DFT results

4H-SiC; r²SCAN, on the structure from r²SCANh; optical relative permittivity at the r²SCAN level: 6.60 [measured: electronic permittivity 6.78 (4H, along c)]
tetragonal W2Co5Al3 in I4/m; r2SCAN; enthalpy of formation: -0.29 eV per atom
trigonal K3P7 in P31m; r2SCAN; enthalpy of formation: -0.38 eV per atom
triclinic Ga5Al7O18 in P1; G0W0 with the Wannier-Mott model (from r²SCAN) (remark: with the binding by the Wannier-Mott model); calculated optical band gap (G0W0-BSE): 7.02 eV
tetragonal ordered Na2Se0.75S0.25 in I4/mmm; r2SCAN; volume: 25.2 Å3/atom
trigonal LiMnRuBr6 in P312, double counting: following, kelvin: 600; PBEsol+DMFT at 600 K; magnetic-ion share of the DOS at whichever edge of that gap has the smaller share: 76 %
trigonal KAu3Te2 in P-3m1; r2SCAN; volume: 33.0 Å3/atom
trigonal NdAlTeO6 in P-31c; r²SCAN+rVV10; volume: 12.5 Å3/atom
CsZnAlAs2 in I-4m2; r²SCAN+rVV10; enthalpy of formation: -0.65 eV per atom
hexagonal LiSrSb in P63/mmc; HSE06; calculated smallest direct band-gap energy E_g,dir: 1.82 eV
tetragonal Pb2Th3O8 in I4/mmm; HSE06; calculated smallest direct band-gap energy E_g,dir: 3.65 eV
cubic perovskite CsCaBr3 in Pm-3m; r²SCAN+rVV10; enthalpy of formation: -2.25 eV per atom
orthorhombic BaSc2OF6 in Amm2; r2SCAN; density ρ: 4.26 g/cm3
tetragonal Ir2ZnB2 in I4/mmm; r2SCAN; volume: 11.1 Å3/atom [measured: volume 11.08 Å³/atom (diffraction)]
orthorhombic KCO2F in Pna21; PBE0; calculated smallest direct band-gap energy E_g,dir: 7.92 eV; density ρ: 2.05 g/cm3; energy above the convex hull of competing phases: 21 meV/atom
orthorhombic AuMo2S4Br in Pmc21; r²SCAN+rVV10; enthalpy of formation: -0.74 eV per atom
tetragonal Cs2Ag2BrCl5 in I4mm, treated as non-magnetic; HSEsol; enthalpy of formation: -1.14 eV per atom
orthorhombic BaP2N4 in Imm2; PBE; volume: 13.5 Å3/atom
monoclinic Cs2C3O7 in P21; r2SCAN; total magnetic moment per atom: 0.00 μB per atom
monoclinic Co3PdF12 in C2/c; r²SCAN+U; total magnetic moment per atom: 0.00 μB per atom
tetragonal MgFeBeH6 in P4/n; r2SCAN; density ρ: 2.71 g/cm3; energy above the convex hull of competing phases: 104 meV/atom; cohesive energy: 2.78 eV per atom
tetragonal Cs5GdO4 in I-4; PBE; calculated smallest direct band-gap energy E_g,dir: 1.29 eV
tetragonal FeNbVO6 in P42nm; r²SCAN+U; calculated energy gap: 1.30 eV
BaCaFeRuO6 in R3; r2SCAN; total magnetic moment per atom: 0.00 μB per atom